* Sr3Ti2VO9 (space group C2/m): r2SCAN+U (remark: has imaginary modes) softest phonon mode frequency (negative if unstable) -44 cm⁻¹, highest phonon frequency ω<sub>max</sub> 841 cm⁻¹, highest long-wavelength LO phonon frequency ω<sub>LO</sub> 831 cm⁻¹
* triple perovskite Nb<sub>2</sub>CoBa<sub>3</sub>O<sub>9</sub>, 300 K: r2SCAN+U median MFP of heat-carrying phonons 28 nm, median speed of heat-carrying phonons 2.9 km s⁻¹, median lifetime of heat-carrying phonons 7.5 ps
* Li<sub>2</sub>Cu<sub>3</sub>Se<sub>4</sub>O<sub>14</sub> (space group No. 15), 600 K: r²SCAN single-grain lattice thermal conductivity κ<sub>l</sub> (a axis, 100 nm grain) 1.0 W/mK, b-axis lattice thermal conductivity of a single 100 nm grain 1.3 W/mK, κ<sub>L</sub> along c in a single 100 nm grain 0.82 W/mK
* Lu<sub>2</sub>Si<sub>2</sub>O<sub>7</sub> (space group No. 96): r²SCAN computed bandgap energy 5.88 eV; vs measured: Lu2Si2O7 (C2/m): optical gap 7.15 eV (10 K, exciton peak in synchrotron VUV luminescence excitation)
* BiTe2 (space group C2/m): r2SCAN + SOC (remark: The undoped crystal's own electrons and holes change the coefficient by 10 μV/K or more up to 10¹⁹ per cm³ at 300 K, up to 10¹⁹ at 600 K and up to 10²⁰ at 900 K, and the second set's often at heavier doping and lower temperature too. Those values hang on the gap, and on giving electrons and holes the same relaxation time. r2SCAN usually makes a gap too narrow. HSE06 gives these bands a gap of 0.15 eV) undoped Seebeck coefficient at 300 K -19 uV/K, undoped Seebeck coefficient at 600 K -8 uV/K, undoped Seebeck coefficient at 900 K 12 uV/K
* TaDyO<sub>4</sub> (space group No. 15), 600 K: r²SCAN cubic anharmonic force as a percentage of the harmonic force at classical thermal displacements 20, percentage of the inverse lifetime of heat-carrying phonons due to four-phonon collisions 10, percentage of lattice thermal conductivity from wave-like tunnelling 18
* CdMg<sub>2</sub>O<sub>3</sub> (space group No. 9), 300 K: r²SCAN κ<sub>ph</sub> 16 W/mK, lattice thermal conductivity κ<sub>pure</sub> of isotopically pure material 17 W/mK, lattice contribution to the thermal conductivity with 100 nm grains 7.9 W/mK, phononic thermal diffusivity 6.7 mm²/s, C<sub>V</sub> 2.42 MJ/(m³ K), specific-heat-weighted anharmonic phonon linewidth in percent of frequency 0.78
* YAgHfS4 (space group Imma): r²SCAN frequency of the strongest IR mode 205 cm⁻¹, infrared intensity I<sub>IR</sub> of the strongest IR-active phonon 588 km/mol, total integrated IR intensity 3474 km/mol, highest LO frequency of the IR-active modes 341 cm⁻¹
* MnK<sub>2</sub>Se<sub>2</sub> (space group No. 72): r2SCAN+rVV10 c<sub>V</sub>(298 K) 0.413 J g⁻¹ K⁻¹
* In<sub>2</sub>YbSe<sub>4</sub> (space group No. 66): r2SCAN + SOC (remark: The undoped crystal's own electrons and holes change the coefficient by 10 μV/K or more up to 10²¹ per cm³ at 300 K, up to 10²¹ at 600 K and up to 10²¹ at 900 K, and the second set's often at heavier doping and lower temperature too. Those values, of which some even have their sign reversed, hang on the overlap, and on giving electrons and holes the same relaxation time. r2SCAN can close a real gap. HSE06 gives these bands a gap of 0.88 eV; The holes are so heavy that they may hop rather than move in bands, which the calculation assumes) undoped Seebeck coefficient at 300 K -98 uV/K, undoped Seebeck coefficient at 600 K -76 uV/K, undoped Seebeck coefficient at 900 K -75 uV/K
* MnWO₃ (space group R3̄): r2SCAN+U (remark: has imaginary modes) softest phonon mode frequency (negative if unstable) -207 cm⁻¹, highest phonon frequency ω<sub>max</sub> 677 cm⁻¹
* Na4NpO5 (space group I4/m), at 600 K: r²SCAN cutoff frequency for 50% of the phonon heat transport 54 cm⁻¹, cutoff frequency for 90% of the phonon heat transport 438 cm⁻¹